We ran PET-OMat-S (machine-learned potential) on InGaTe2 (Cm) and found that its ΔH_f is -0.29 eV per atom.
We ran r2SCAN on Zn3TeS2 (I2_12_12_1) (+3% biaxial strain in the (001) plane) (remark: doubtful) and found that its static ε_r is 17.3.
We ran LDA on Au8Sn (I4/mmm) (on the lattice of Pt8Sn) (remark: doubtful) and found that its density of states within about 0.2 eV of the Fermi energy is 0.256 states/eV per atom.
We ran r2SCAN on ordered Sn0.25Ge0.25Si0.5O2 (Cmmm) and found that its lowest optical phonon frequency at Γ (imaginary shown as negative) is 165.8 1/cm, its directionally averaged lattice thermal conductivity κ_L at 300 K is 28.40 W/(m·K) and its Tr(κ_L)/3 at 300 K with zero isotopic mass variance is 29.48 W/(m·K).
When Ir8PdPt (P4/m) is calculated with PET-OMat-S (machine-learned potential), the ΔH_f is 0.06 eV per atom.
When SrMgCu2Ga2 (P-3m1) (on the lattice of SrMgAu2Ga2) is calculated with LDA (VWN), the density of states within about 0.2 eV of the Fermi energy is 0.395 states/eV per atom.
We ran M08-HX on MgCd2O3 (P-3m1) (-0.75% biaxial strain in the (0001) plane) and found that its calculated direct gap E_g,dir is 5.370 eV.
In experiments on HfO2 (P21/c), the highest zone-centre phonon is 773 cm⁻¹ (Raman scattering). We ran PBEsol on monoclinic HfO2 (P21/c) (remark: without LO-TO splitting) and found that its maximum zone-center phonon frequency (no LO-TO splitting) is 768 1/cm.
When ordered LiCl0.5I0.5 (I-42d) (+1.5% biaxial strain in the (001) plane) is calculated with HSE06, the calculated direct gap E_g,dir is 5.463 eV.
We ran r2SCAN on NbCuAg (P6_3/mmc) and found that its density of states within about 0.2 eV of the Fermi energy is 0.303 states/eV per atom.
When TaNi2Si2 (I4/mmm) is calculated with r2SCAN, the lowest optical phonon frequency at Γ (imaginary shown as negative) is 134.8 1/cm.
We ran r²SCAN-L on Sr2LaTaO6 (R-3) and found that its mean atomic volume is 15.3 Å³ per atom.